Simulation summary

| Formula | Space group | Case | Functional | Remark | Result | observed |
|---|---|---|---|---|---|---|
| Ga₈TeSe₇ | No. 156 | - | PET-OMat-S+D3(BJ) (machine-learned potential) | - | stiffness matrix element C44 8.89 GPa; Poisson's ratio from the Hill-averaged bulk and shear moduli 0.256 | - |
| ZnHgMgTe₃ | No. 44 | -2% strain applied along the [010] axis | PET-OMAD-S (machine-learned potential) | - | strain energy E_s 1.667 meV/atom; tension-positive uniaxial stress -0.825 GPa | - |
| MoP | P63/mmc | +1% biaxial strain in the (0001) plane | DFT-PBEsol | without LO-TO splitting | highest-frequency Γ mode without LO–TO splitting 456 1/cm | unstrained MoP (P-6m2): highest zone-centre phonon 409 cm⁻¹ (single crystal, Raman at room temperature) |
| beta-Sn₃N₄ | No. 176 | - | MACE-MPA-0 (machine-learned potential) | - | VRH shear modulus G 36.56 GPa; Young's modulus (Voigt–Reuss–Hill average) 100.2 GPa; ΔE (vs. P31c phase) -2.74 meV/atom; Poisson's ratio from the Hill-averaged bulk and shear moduli 0.370; H_V (empirical estimate) 5.521 GPa; polycrystalline longitudinal elastic wave velocity v_l 5.561 km/s | Sn3N4 (Fd-3m): Vickers hardness 11 GPa (load 1 N); Sn3N4 (γ, spinel, Fd-3m): shear modulus 64 GPa (nanoindentation) |
| Ge₃HfTi₂O₉ | No. 99 | - | DFT-PBE | - | calculated lowest direct bandgap 2.595 eV | - |
| ZnCd₂S₂Se | No. 44 | +3% strain applied along the [100] axis | Stillinger-Weber (force field) | - | strain energy E_s 6.663 meV/atom; tension-positive uniaxial stress 2.933 GPa | - |
| Ca₂SiO₄ | No. 14 | uniaxially strained by -4.5% along [100], zero transverse strain | DFT-PBEsol | - | calculated VBM–CBM gap 4.99 eV | - |
| TaAlO₄ | No. 36 | - | DFT-PBE | - | V/N 12.3 Å³/atom | TaAlO4 (C2/m): volume 11.73 Å³/atom (diffraction) |
| Ge₅SSeTe₃ | No. 8 | +1% strain applied along the [010] axis | DFT-PBE | - | strain energy E_s 0.483 meV/atom; tension-positive uniaxial stress 0.673 GPa | - |
| InMo₄V₂O₁₇ | No. 164 | - | PBE+U | - | E_f -2.04 eV atom⁻¹ | - |
| Ca₆PBiCl₆ | No. 123 | - | DFT-PBE | - | volumetric mass density 2.830 g/cm³; average nearest-neighbor distance 2.869 Å; unit cell dimension a 5.889 Å; lattice constant c 11.72 Å; mean distance d_avg of the 6 nearest atoms from the Bi site 2.996 Å | - |
| MnGa | Pm-3m | on the lattice of MnNi | DFT-PBE | - | maximum spin magnetic moment on a single atom 2.324 Bohr magnetons | - |
| S | P3221 | - | DFT-r2SCAN | - | calculated VBM–CBM gap 2.34 eV | S (Fddd): band gap 2.6 eV (300 K) |
| GeSi₇C₈ | No. 156 | - | SevenNet-0 (machine-learned potential) | - | V/N 10.7 Å³/atom | - |
| Mo₂RuSi₆ | No. 164 | - | MACE-MPA-0 (machine-learned potential) | - | V/N 14.9 Å³/atom | - |
| SnTiZr₂S₈ | No. 12 | 33% unlike-species pairs, C2/m ordering | r2SCAN+rVV10 | doubtful: it includes the strain energy of another functional's geometry | total energy with respect to the C2/m configuration with 67% unlike-atom pairs -21.16 meV/atom | - |
| Si₂GeP₄ | No. 11 | +1.5% strain applied along the [001] axis | DFT-r2SCAN | - | unit cell dimension a 9.734 Å; unit-cell parameter b 3.682 Å; lattice constant c 9.975 Å; volumetric mass density 2.701 g/cm³; average nearest-neighbor distance 2.249 Å; minimum first-shell distance around Ge 2.318 Å | - |
| MoW | No. 67 | biaxially strained by +2% in the (100) plane | CHGNet 0.3.0 (machine-learned potential) | - | strain energy E_s 9.946 meV/atom; mean in-plane stress σ_∥ (positive = tensile) 4.571 GPa | - |
| CoMnP | No. 62 | - | DFT (LDA) | - | magnetization M 0.86 μB/atom | net moment 1.01 μB/atom (from the magnetisation) |
| Zr₃HfO₈ | No. 121 | - | HSEsol | - | calculated VBM–CBM gap 5.73 eV | - |
| FeMgCaH₆ | No. 216 | biaxially strained by -1.5% in the (110) plane | HSEsol | - | calculated VBM–CBM gap 3.92 eV | - |
| GaLiO₂ | No. 123 | - | PBEsol+D3(BJ) | - | V/N 8.3 Å³/atom | GaLiO2 (Pna21): volume 10.75 Å³/atom (diffraction) |
| ZrMgK₂O₄ | No. 216 | - | PBE+U | - | calculated VBM–CBM gap 1.99 eV | - |
| MgHg3S3Se | R3m | - | PET-OMat-S (machine-learned potential) | - | E_f -0.45 eV atom⁻¹ | - |